MgGa2SnN4 in Pmm2, -2.4% uniaxial strain along [010]
functional: HSE06
calculated direct gap Eg,dir: 1.797 eV
ΔE vs. the undeformed cell: 5.233 meV/atom
applied uniaxial stress (σ > 0 for tension): -5.571 GPa

Ti7Ni in I4/mmm
functional: PBEsol
calculated Eg: 0.00 eV

RuFeP4 in P2/m, +2% biaxial (001) strain at constant perpendicular cell length
functional: HSE06
calculated Eg: 1.04 eV

Cs2N2F in C2/m
functional: r²SCAN+rVV10
electronic density of states near the Fermi level (within about 0.2 eV): 0.467 states/eV per atom

NbMoIr6 in P-6m2, +2.4% uniaxial strain along [1-100], other dimensions held
functional: PET-MAD-S 1.6 (machine-learned potential)
ΔE vs. the undeformed cell: 12.26 meV/atom
applied uniaxial stress (σ > 0 for tension): 11.09 GPa

Be4CdSe2Te3 in R3m
functional: SG4
reciprocal of the direction-averaged inverse hole effective mass: 0.310 m_e

Heusler TiCo2Sn in Fm-3m, (110) plane strained biaxially by +1.5%
functional: rSCAN
magnetization M: 0.50 Bohr magnetons per atom
experiment: unstrained TiCo2Sn (L2_1 full Heusler, Fm-3m): saturation moment per atom = 0.4875 μB

In2SnS in I-42d, (001) plane strained biaxially by +4.5%
functional: MACE-MPA-0+D3(BJ) (machine-learned potential)
mean atomic volume: 31.2 A^3/atom

Ag2ZnSiSSe3 in Cm, (001) plane strained biaxially by -1.2%
functional: r²SCAN
unit-cell edge length a: 10.71 Å
b: 8.141 Å
c lattice constant: 8.500 Å
crystallographic density Dx: 5.186 g cm⁻³
⟨dNN⟩: 2.328 Å
distance from selenium to the closest atom in its first coordination shell: 2.231 Å

Li3UO4 in P2/c
functional: SevenNet-l3i5 (machine-learned potential)
formation energy from the elements: -2.55 eV per atom

post-perovskite Fe2O3 in Cmcm, -2.4% biaxial strain in the (001) plane, other dimensions held
functional: PBEsol
magnetization M: 1.18 Bohr magnetons per atom
experiment: unstrained Fe2O3 (γ): saturation moment per atom = 0.48 μB (0 K)

spinel zinc gallate, (001) plane strained biaxially by +0.5%
functional: r²SCAN
ΔE vs. the undeformed cell: 0.363 meV/atom
average in-plane stress (σxx + σyy)/2 (tensile > 0): 1.222 GPa

Pt2VMo2Se10 in P-3m1
functional: rVV10
mean atomic volume: 22.0 A^3/atom

VSiCSn in Pmm2
functional: PBEsol
mean atomic volume: 17.5 A^3/atom

YAuSi in P63/mmc
functional: PBEsol
bulk modulus B: 109 GPa

Nb3VSe10 in Pm, +2% biaxial (001) strain at constant perpendicular cell length
functional: HSE03
calculated direct gap Eg,dir: 0.362 eV

BaGe3Te4 in Pm
functional: evGW0@r²SCAN
threshold energy for strong absorption (10 per micrometer): 1.574 eV
reflectance (589 nm): 43.35 %
n(589 nm): 4.311
extinction coefficient k at 589 nm: 1.495
n(193 nm): 1.204
extinction coefficient k at 193 nm: 2.022

MgZnS2 in Cc
functional: HSE06
relative energy E_rel (reference: Cm ordering): 0.026 meV/atom

Ga5Sb3N7As in P3m1
functional: r²SCAN
electronic density of states near the Fermi level (within about 0.4 eV): 0.298 states/eV per atom

NpRu2Ge2 in I4/mmm
functional: PBEsol
mean atomic volume: 17.2 A^3/atom

dhcp Al in P63/mmc
functional: MS2
electronic density of states near the Fermi level (within about 0.2 eV): 0.397 states/eV per atom
average Fermi velocity: 13.16 10⁵ m/s

Pt3Cu4 in R3m, external pressure of 1.5 GPa
functional: PBEsol
electronic density of states near the Fermi level (within about 0.2 eV): 0.497 states/eV per atom

Ca2LiPt4Ge3 in P-4m2
functional: MACE-MPA-0 (machine-learned potential)
remark: without LO-TO splitting
highest Γ-point phonon frequency: 355 1/cm

C6H4Br2O2Se in Pc, external pressure of 2 GPa
functional: LDA
calculated Eg: 2.65 eV

MgCdPt3Si in R3m
functional: HSE06
calculated Eg: 0.00 eV

tungsten disulfide in Pa-3
functional: rev-vdW-DF2
mean atomic volume: 17.1 A^3/atom
experiment: WS2 (R3m): volume = 17.74 Å³/atom (diffraction)

Cs2KCoC6N6 in Fm-3m
functional: PBEsol
remark: without LO-TO splitting
highest Γ-point phonon frequency: 2202 1/cm

Ga2Al2Se3S in P3m1, external pressure of 1 GPa
functional: r²SCAN+D3(BJ)
unit-cell edge length a: 3.683 Å
c lattice constant: 31.52 Å
crystallographic density Dx: 4.149 g cm⁻³
⟨dNN⟩: 2.408 Å
distance from selenium to the closest atom in its first coordination shell: 2.419 Å
longest Se–neighbour distance in the first coordination sphere: 2.437 Å

Ta3SBr7 in Cm, +3% uniaxial strain parallel to [010]
functional: r²SCAN+D3(BJ)
unit-cell edge length a: 12.18 Å
b: 7.300 Å
c lattice constant: 8.768 Å
crystallographic density Dx: 6.728 g cm⁻³
⟨dNN⟩: 2.555 Å
distance from tantalum to the closest atom in its first coordination shell: 2.391 Å

FeRhPt in I4mm
functional: PBEsol
remark: not the ground state
formation energy from the elements: -0.09 eV per atom

InMnVF6 in P312, -1.2% uniaxial strain parallel to [11-20]
functional: MACE-MPA-0 (machine-learned potential)
mean atomic volume: 18.2 A^3/atom

SrFeCr2O8 in P-3m1, -2% uniaxial strain along [11-20]
functional: mTASK
magnetization M: 0.33 Bohr magnetons per atom